WC predicts that CsCl-type RuV (remark: doubtful; without LO-TO splitting) has a top zone-centre optical mode of 96 cm⁻¹.
MACE-MPA-0 (machine-learned potential) gives ScGaCs<sub>2</sub>O<sub>4</sub> (space group P2/m, #10) (remark: without LO-TO splitting) a top zone-centre optical mode of 488 cm⁻¹.
r2SCAN gives AlNi<sub>2</sub>Mg (space group P4/mmm, #123) (remark: without LO-TO splitting) a top zone-centre optical mode of 365 cm⁻¹.
rVV10 predicts that ordered SnS<sub>1.5</sub>Te<sub>0.5</sub> (space group Pm, #6) (in the W<sub>2</sub>S<sub>3</sub>Te lattice) (remark: without LO-TO splitting) has a top zone-centre optical mode of 375 cm⁻¹.
HSE06 predicts that Ir<sub>2</sub>ZrHfAs<sub>2</sub> (space group P-4m2, #115) (remark: without LO-TO splitting) has a top zone-centre optical mode of 250 cm⁻¹.
PBEsol predicts that Cu7In (space group Fm-3m) (remark: without LO-TO splitting) has a top zone-centre optical mode of 264 cm⁻¹.
PBEsol gives Bi<sub>4</sub>Pb<sub>2</sub>CdBe (space group I-4, #82) (remark: without LO-TO splitting) a top zone-centre optical mode of 430 cm⁻¹.
Stillinger-Weber (force field) predicts that Hg2Zn3S2Te3 (space group Imm2) (remark: without LO-TO splitting) has a top zone-centre optical mode of 415 cm⁻¹.
rigid-ion Morse (force field) gives MgBaO<sub>2</sub> (space group P4/nmm, #129) (remark: without LO-TO splitting) a top zone-centre optical mode of 614 cm⁻¹.
SOGGA11 gives Pt<sub>2</sub>Nb (space group Immm, #71) (remark: without LO-TO splitting) a top zone-centre optical mode of 182 cm⁻¹.
PBEsol predicts that TiMoGe (space group P4/nmm) (remark: without LO-TO splitting) has a top zone-centre optical mode of 396 cm⁻¹.
CHGNet 0.3.0 (machine-learned potential) gives dinickel phosphide (space group I4/mcm, #140) (pressure: 8 GPa) (remark: doubtful: it relaxed to a cell whose proportions differ from the given one's by over 8%; without LO-TO splitting) a top zone-centre optical mode of 359 cm⁻¹.
MACE-MPA-0 (machine-learned potential) gives WSiO4 (space group I41md) (remark: without LO-TO splitting) a top zone-centre optical mode of 821 cm⁻¹.
rVV10 predicts that CdF2 (space group P3m1) (remark: without LO-TO splitting) has a top zone-centre optical mode of 317 cm⁻¹. As measured, CdF2 (Fm-3m) has a highest zone-centre phonon of 315 cm⁻¹ (300 K, Raman scattering).
PBEsol gives Nb4AsP3 (space group C2) (-0.75% biaxial strain in the (001) plane) (remark: without LO-TO splitting) a top zone-centre optical mode of 414 cm⁻¹.
r2SCAN gives Ga<sub>2</sub>In<sub>5</sub>P<sub>5</sub>As<sub>2</sub> (space group R3m, #160) (-0.75% isotropic strain within the (0001) plane) (remark: without LO-TO splitting) a top zone-centre optical mode of 369 cm⁻¹.
PET-MAD-S 1.6 (machine-learned potential) predicts that W2ZnS4 (space group Fd-3m) (remark: without LO-TO splitting) has a top zone-centre optical mode of 463 cm⁻¹.
PBEsol gives ZnBaAsH (space group P3m1, #156) (remark: without LO-TO splitting) a top zone-centre optical mode of 1158 cm⁻¹.
PBEsol gives V4N2AsSb (space group P-6m2) (remark: without LO-TO splitting) a top zone-centre optical mode of 581 cm⁻¹.
PET-MAD-S 1.6 (machine-learned potential) gives TiNbSi (space group I4/mmm, #139) (remark: without LO-TO splitting) a top zone-centre optical mode of 397 cm⁻¹.
PBEsol predicts that ZrScMg (space group P3m1, #156) (remark: without LO-TO splitting) has a top zone-centre optical mode of 227 cm⁻¹.
r2SCAN gives CoZr<sub>2</sub>Si<sub>2</sub> (space group C2/m, #12) (remark: without LO-TO splitting) a top zone-centre optical mode of 421 cm⁻¹.
PBEsol predicts that platinous sulfide (space group P4<sub>2</sub>/m, #84) (+0.75% isotropic strain within the (001) plane) (remark: without LO-TO splitting) has a top zone-centre optical mode of 446 cm⁻¹.
PET-OMat-S (machine-learned potential) predicts that IrAuS<sub>2</sub> (space group R-3m, #166) (remark: without LO-TO splitting) has a top zone-centre optical mode of 434 cm⁻¹.
LDA gives bismuth tellurium bromide (space group P2<sub>1</sub>/m, #11) (remark: without LO-TO splitting) a top zone-centre optical mode of 159 cm⁻¹. In the lab, BiTeBr (ambient-pressure layered phase, BiTeI type, P3m1) shows a highest zone-centre phonon of 152 cm⁻¹ (single crystal, 300 K, Raman spectroscopy).
PET-OMat-S (machine-learned potential) gives CoPS (space group Pmn21) (-2% uniaxial strain along [100]) (remark: without LO-TO splitting) a top zone-centre optical mode of 451 cm⁻¹.
rVV10 predicts that SnBi<sub>2</sub>Se<sub>5</sub> (space group P1, #1) (remark: without LO-TO splitting) has a top zone-centre optical mode of 220 cm⁻¹.
r2SCAN gives yttrium hypocarbide electride (space group R-3m, #166) (under +4.5% shear between [11-20] and [1-100]) (remark: without LO-TO splitting) a top zone-centre optical mode of 410 cm⁻¹.
r2SCAN predicts that Ag<sub>2</sub>BaP<sub>4</sub> (space group Fddd, #70) (remark: without LO-TO splitting) has a top zone-centre optical mode of 447 cm⁻¹.
LDA gives H<sub>3</sub>OI (space group R3m, #160) (remark: doubtful: it relaxed to a cell whose proportions differ from the given one's by over 8%; without LO-TO splitting) a top zone-centre optical mode of 2852 cm⁻¹.
PET-MAD-S 1.6 (machine-learned potential) predicts that In<sub>4</sub>Cu<sub>2</sub>Ni (space group R-3m, #166) (+3% isotropic strain within the (0001) plane) (remark: without LO-TO splitting) has a top zone-centre optical mode of 243 cm⁻¹.
LDA gives SnCu<sub>2</sub>MgTe<sub>4</sub> (space group I-42m, #121) (remark: without LO-TO splitting) a top zone-centre optical mode of 280 cm⁻¹.